Crystal & Symmetry & System & Theory & Result & experiment \\
\hline
α-germanium telluride & - & - & optB86b-vdW & unit-cell parameter a 4.204 Å; unit-cell edge length c 10.731 Å & a = 4.163 Å (powder X-ray diffraction) \\
TmAu$_3$ & Pmmn & using the r²SCAN-relaxed structure & RPA & E$_f$ -0.74 eV per atom & - \\
ZrIr & Pm-3m & - & r²SCAN & cohesive energy (E$_c$) 7.23 eV per atom & - \\
rhombohedral antimony triiodide & - & - & r2SCAN0 & cell volume per atom 47.0 Å3/atom & volume = 42.20 Å³/atom (diffraction) \\